Computed values

## SrLa2Te4 [I-42d]
HSE06 results
calculated band gap: 1.89 eV

## Na2UO4 [Pccn, orthorhombic]
HSE06 results
calculated band gap: 3.98 eV

## SrLa2Y2O7 [P42/mnm, tetragonal]
HSE06 results
calculated band gap: 4.94 eV

## Ga4GeSb2Se [I-4]
r²SCAN results
calculated band gap: 0.48 eV

## C14H7O3N2Cl2F [P-1]
HSE06 results
calculated band gap: 3.25 eV

## Gd4SnSe3 [I4/mmm, tetragonal]
HSE06 results
calculated band gap: 0.00 eV

## spinel MgSc2Se4
HSE06 results
calculated band gap: 2.03 eV
measured: optical gap 2.3 eV (a weak edge, below a stronger one near 2.8 eV, at 295 K, from a Tauc plot of absorption, on a powder)

## YVO4 [I41/amd, tetragonal]
HSE06 results
calculated band gap: 4.49 eV
measured: band gap 3.8 eV